{"compound": "L12 LaSn3", "method": "PBE+D3", "G_VRH [GPa]": 27.83, "Young's modulus (Voigt–Reuss–Hill average) [GPa]": 71.92, "C11 [GPa]": 83.26, "C12 [GPa]": 44.90, "C44 [GPa]": 35.71, "Poisson's ratio (Hill)": 0.292, "expt.": "Young's modulus 64 GPa (nanoindentation), C11 70.5 GPa (295 K, inelastic neutron scattering), C12 42 GPa (295 K, inelastic neutron scattering), C44 33.5 GPa (295 K, inelastic neutron scattering)"}